Zn₂InAl₂ intermetallic (#139)
functional: DFT (PBEsol)
E_f: 0.1 eV atom⁻¹

S1 Sb1 V2 (#160)
functional: BLYP
remark: doubtful: it includes the strain energy of another functional's geometry
E_f: -0.1 eV atom⁻¹

Mg₄IrAgSn₂ intermetallic (#187)
functional: MS-PBEl
E_f: -0.3 eV atom⁻¹

strontium palladium phosphide SrPdP (#187)
functional: DFT (PBEsol)
E_f: -1.0 eV atom⁻¹

YZrInGa intermetallic (#99)
functional: DFT (PBEsol)
E_f: -0.5 eV atom⁻¹

manganese aluminum silicide MnAl₂Si (#194)
functional: DFT (PBEsol)
E_f: -0.3 eV atom⁻¹

barium niobium oxide BaNb₂O₆ (#55)
functional: HSE06 hybrid DFT
E_f: -3.0 eV atom⁻¹

Cd1 O6 Te1 Ti1 (#149)
functional: r2SCAN meta-GGA
E_f: -1.9 eV atom⁻¹

sodium lithium cerium sulfide NaLi₂Ce₃S₆ (#12)
functional: AM05
remark: doubtful: it includes the strain energy of another functional's geometry
E_f: -1.6 eV atom⁻¹

NiCu₂Sn intermetallic (#38)
functional: PET-OMat-S (machine-learned potential)
E_f: -0.1 eV atom⁻¹
observed: NiCu2Sn (alloy, Fm-3m): formation enthalpy = -56.39 kJ/mol (298 K, tin solution drop calorimetry)

hafnium gallium oxide Hf₂GaO (#160)
functional: RPA@r2SCAN
E_f: -1.4 eV atom⁻¹

Mo₂Ni intermetallic (#140)
functional: BEEF-vdW
E_f: 0.1 eV atom⁻¹

lanthanum nickel germanide LaNiGe (#109)
functional: DFT (PBEsol)
E_f: -0.7 eV atom⁻¹

niobium aluminum tin carbide Nb₄AlSnC₂ (#187)
functional: DFT (PBEsol)
E_f: -0.6 eV atom⁻¹

VRuCuAu (Pmmm)
functional: WC
remark: doubtful: it includes the strain energy of another functional's geometry
E_f: 0.0 eV atom⁻¹

Ba2ZrSnO6 (I4/m)
functional: r2SCAN meta-GGA
E_f: -3.1 eV atom⁻¹